Computed values

Formula; Symmetry; System; Theory; Remark; Result; measured
tetragonal TiZrBa2N4; I-4; -; PBEsol; -; E_form -1.32 eV atom⁻¹; -
tetragonal VCu2S4; P-42m; -; HSE06+D3(BJ); -; volume 19.4 Å³/atom; -
tetragonal Zn3BeS4; P-4m2; -; GW (G₀W₀@r²SCAN); -; theoretical minimum direct energy gap 4.168 eV; -
cubic AlCuIrNb; F-43m; -; r2SCAN; -; "lattice parameter along the a axis 6.161 angstrom; density 10.67 g/cm^3; ⟨d_NN⟩ 2.668 angstrom"; -
Sn4Ge3Pb3; R3m; -; PBEsol; -; E_form 0.16 eV atom⁻¹; -
orthorhombic SnGe5; Imm2; +4.5% biaxial strain parallel to (010); r2SCAN; -; "longest Ge bond length in the first coordination shell 2.689 angstrom; perpendicular strain ε_⊥ along the (010) normal -1.680 %"; -
monoclinic AlGaCu2S2Se2; C2; -; HLE16; -; theoretical energy gap 1.99 eV; -
tetragonal Sn2CdSrP4; I-4; -; PBEsol; -; conduction-band effective mass 0.07 m₀; -
orthorhombic GaCl; Cmcm; -; rVV10; -; "lattice parameter along the a axis 3.786 angstrom; c 4.784 angstrom; density 3.385 g/cm^3; ⟨d_NN⟩ 2.462 angstrom; shortest Cl–neighbor distance in the first coordination shell 2.462 angstrom; longest Cl bond length in the first coordination shell 2.462 angstrom"; -
rock-salt TiN; Fm-3m; -1% biaxial strain in the (111) plane; PBEsol; without LO-TO splitting; highest Γ-point phonon frequency 551 cm-1; -
tetragonal ZnNiV4; P4/mmm; -; r2SCAN; -; E_form -0.09 eV atom⁻¹; -
1T-PdS2; -; -; vdW-DF2; -; volume 20.9 Å³/atom; PdS2 (Pbca): volume 18.99 Å³/atom (diffraction)